{"formula": "calcia", "xc": "PET-OMat-S+D3(BJ) (machine-learned potential)", "V/N [Å³/atom]": 13.8, "lab value": "volume 13.97 Å³/atom (293 K, diffraction)"}
{"formula": "GePb₉", "sg": "R3m, No. 160", "xc": "HSE", "V/N [Å³/atom]": 39.8}
{"formula": "Ir₇Ru", "sg": "P6̄m2, No. 187", "xc": "OFR2", "V/N [Å³/atom]": 14.1}
{"formula": "CuGaC₄P₂N₂", "sg": "Cmm2, No. 35", "xc": "GGA-PBEsol", "V/N [Å³/atom]": 23.8}
{"formula": "Cd₂Zn₃S₂Se₃", "sg": "Imm2, No. 44", "case": "uniaxial strain ε = -0.75% along [010]", "xc": "r²SCAN", "V/N [Å³/atom]": 23.6}
{"formula": "zinc tin antimonide", "sg": "I4̄2d, No. 122", "case": "+1.2% equibiaxial strain in (001)", "xc": "PET-OMAD-S (machine-learned potential)", "V/N [Å³/atom]": 31.3}
{"formula": "CdZn₂S₃", "sg": "Cc, No. 9", "xc": "LDA", "V/N [Å³/atom]": 20.5}
{"formula": "BaSrLa2Au4Sn4", "sg": "C2/m", "xc": "GGA-PBEsol", "V/N [Å³/atom]": 27.1}
{"formula": "Mg₃S₂Se", "sg": "Immm, No. 71", "xc": "r2SCAN+D3(BJ)", "V/N [Å³/atom]": 18.2}
{"formula": "Sr₂PbS₄", "sg": "P2₁/m, No. 11", "xc": "r2SCAN+rVV10", "V/N [Å³/atom]": 27.3}
{"formula": "K₂LaAgI₆", "sg": "P3̄m1, No. 164", "xc": "HSE", "V/N [Å³/atom]": 46.2}
{"formula": "SrSiAs2", "sg": "I-42d", "xc": "r²SCAN", "V/N [Å³/atom]": 25.5}
{"formula": "KBr₂", "sg": "C2/m, No. 12", "case": "+4.5% equibiaxial strain in (100)", "xc": "HSE", "V/N [Å³/atom]": 43.6}
{"formula": "Sr2CaO3", "sg": "P-3m1", "case": "-0.5% biaxial strain in the (0001) plane", "xc": "GGA-PBEsol", "V/N [Å³/atom]": 15.7}
{"formula": "zinc-blende SiGe", "case": "uniaxial strain ε = +1.5% along [110]", "xc": "r²SCAN", "V/N [Å³/atom]": 21.5}
{"formula": "MoO₂I₂", "sg": "C2/c, No. 15", "case": "under 4 GPa pressure", "xc": "r2SCAN+rVV10", "V/N [Å³/atom]": 22.6}